Calculated properties

| Formula | Space group | Case | measured | Functional | Remark | Result |
|---|---|---|---|---|---|---|
| RhCo | P-6m2 | - | - | DFT-LDA | - | mean atomic volume 11.9 Å3/atom |
| α′-Ag₃In | - | (111) biaxial strain, ε = +0.8% | unstrained Ag3In (Pm-3m): volume = 17.79 Å³/atom (diffraction) | DFT (PBE) | - | mean atomic volume 19.1 Å3/atom |
| ordered Sn₀.₅Si₀.₅O₂ | Pmn2₁ | - | - | rigid-ion Morse (force field) | - | mean atomic volume 10.1 Å3/atom |
| Ba₂ZrTiO₆ | Fm3̄m | - | Ba2ZrTiO6 (alloy, Pm-3m): band gap = 3.3 eV (diffuse reflectance) | HSEsol | - | calculated band gap 3.86 eV |
| MoVP₂Br₂ | P6̄m2 | at the lattice parameters of MoVP₂Cl₂ | - | LAK | - | DOS within ~0.2 eV of E_F 0.864 states/eV per atom |
| willemite-II silicon nitride | - | - | Si3N4 (γ, spinel, Fd-3m): band gap = 5.05 eV (direct) | PBE0@PBE | - | calculated smallest direct gap 6.382 eV |
| half-Heusler TaFeSb | F-43m | +1.5% uniaxial strain along [110] | - | GLLB-SC | doubtful | average electron effective mass 0.38 m_e |
| NiCd | P6̄m2 | - | - | r2SCAN meta-GGA | - | electronic DOS g(E_F) 0.728 states/eV per atom |
| NbSn₂S₆ | P3̄m1 | P = 4 GPa | - | rVV10 | - | frequency of the lowest Γ-point optical mode (negative values denote imaginary frequencies) 37.03 cm⁻¹ |
| GeSn₂N₄ | P2₁/m | - | - | TPSS | - | average electron effective mass 0.12 m_e |
| ordered In₀.₅Ga₀.₅As | P3m1 | at the lattice parameters of InGaSb₂ | - | DFT (PBE) | - | G_Hill 20.64 GPa; Young's modulus (Voigt–Reuss–Hill average) 41.57 GPa; C11 42.92 GPa; C12 1.46 GPa; C13 -2.25 GPa; C33 46.79 GPa |
| MgZn₂O₃ | P3m1 | uniaxially strained by -2% along [11̄00] | - | PET-OMAD-S+D3(BJ) (machine-learned potential) | - | mean atomic volume 11.6 Å3/atom |
| Ba3Ni4Ga4 | I-43m | - | - | DFT (PBE) | - | mean atomic volume 21.4 Å3/atom |
| Ti2CO2 | I-4m2 | at 12 GPa | - | DFT (PBEsol) | - | ΔV/V_0 -12.84 % |
| ZrSnO₄ | P4̄m2 | - | - | MACE-MPA-0 (machine-learned potential) | - | mean atomic volume 11.8 Å3/atom |
| ScIn2AlN4 | Cm | - | - | DFT (PBE) | - | average electron effective mass 0.20 m_e |